We ran HSE06 on RbKO2 (space group C2/c) (+2.25% uniaxial strain along [001]) and found that its lattice constant a is 6.897 Å, its lattice constant b is 7.132 Å, its lattice constant c is 6.839 Å, its density is 3.098 g/cm³, its mean distance to the nearest neighbour is 2.109 Å and its shortest distance from K to its first shell of neighbours is 2.695 Å. We ran OFR2 on Bi2O2S (space group Fmmm) and found that its calculated band gap is 0.88 eV. When Rb2NaKH4 (space group Cmmm) is calculated with HSE06, the calculated band gap is 3.58 eV. When CrB-type TaB is calculated with r2SCAN (remark: without LO-TO splitting), the top optical phonon is 605 cm-1. We ran r2SCAN+D3(BJ) on HfZr3Se6Te2 (space group P3m1) (+0.75% biaxial strain in the (0001) plane) and found that its volume is 27.1 Å³/atom. When CuSbS (space group Pnma) is calculated with HISS, the mean electron mass is 0.42 m_e. We ran WC on hexagonal La2O3 (+0.75% uniaxial strain along [1-100]) and found that its volume is 16.1 Å³/atom. In the lab, unstrained La2O3 (Ia-3) shows a volume of 18.62 Å³/atom (diffraction). We ran SevenNet-l3i5 (machine-learned potential) on BaInAl2Ge (space group Imm2) (remark: without LO-TO splitting) and found that its top optical phonon is 258 cm-1. We ran PET-OMAD-S (machine-learned potential) on LuIn6GaN8 (space group P3m1) and found that its energy of formation is -0.23 eV/atom. When Mg3ZnO4 (space group Pm-3m) is calculated with QSGW, the calculated smallest direct gap is 7.247 eV. We ran PBEsol on Ba2PbSnO6 (space group C2/m) (remark: doubtful) and found that its mean electronic relative permittivity is 6.523 and its long-wavelength refractive index (mean over directions) is 2.554. When HfZrTiTe6 (space group P3m1) is calculated with r2SCAN+rVV10, the volume is 29.5 Å³/atom.